First-principles data

formula, symmetry, case, experiment, method, result
C8H6Br4, "P-1, no. 2", -, -, HSE06+D3, calculated lowest direct bandgap 4.250 eV
BaGa2HfO6, R-3, -, -, HSE06 hybrid DFT, calculated lowest direct bandgap 5.252 eV; m_h* (harmonic average over directions) 1.713 mₑ
La2TaNbO8, "C2, no. 5", biaxially strained by -0.8% in the (100) plane, -, TASK, calculated lowest direct bandgap 5.011 eV
Li7TaO6, "R3, no. 146", -, -, HSE06 hybrid DFT, calculated lowest direct bandgap 6.368 eV; m_h* (harmonic average over directions) 1.145 mₑ
C-type Lu2Si2O7, -, shear strain of +1.12% between the [001] and [010] directions, "unstrained Lu2Si2O7 (C2/m): optical gap = 7.15 eV (10 K, exciton peak in synchrotron VUV luminescence excitation)", DD-RSH-CAM+SOC, calculated lowest direct bandgap 8.666 eV
HgInN3O6, "R3, no. 146", -, -, PBE0, calculated lowest direct bandgap 3.722 eV
GaIn2N3, Imm2, -, -, HSE06 hybrid DFT, calculated lowest direct bandgap 1.042 eV; median optical transition energy 6.450 eV
anatase TiO2, -, -, smallest direct gap = 3.5 eV (anatase), DFT (PBEsol), calculated lowest direct bandgap 2.414 eV
Y6WS12, "R-3, no. 148", -, -, r2SCAN meta-GGA, calculated lowest direct bandgap 0.972 eV
C12H6Se6, "C2/c, no. 15", under 8 GPa pressure, -, rVV10, calculated lowest direct bandgap 0.402 eV
SnS2, "P21/c, no. 14", -, "SnS2 (CdI2 type, P-3m1): smallest direct gap = 2.88 eV (single crystal, forbidden direct transitions, optical absorption)", DFT-LDA, calculated lowest direct bandgap 1.712 eV
NaInSe2, I-42d, on the lattice of NaInS2, -, r2SCAN meta-GGA, calculated lowest direct bandgap 2.272 eV